Calculated properties

When elemental silver (-1.5% biaxial strain in the (110) plane) is calculated with r²SCAN, the near-Fermi-level density of states (DOS, window half-width ≈ 0.2 eV) is 0.254 states/eV per atom, the average electron speed at the Fermi level is 14.81 10⁵ m/s and the direction-averaged in-plane stress σ_ip (positive for tension) is -2.547 GPa.

Experiment gives NaInS2 (R-3m) a volume of 20.76 Å³/atom (diffraction). We ran SevenNet-l3i5 (machine-learned potential) on NaInS2 (No. 166) and found that its average volume per atom is 21.6 A^3/atom.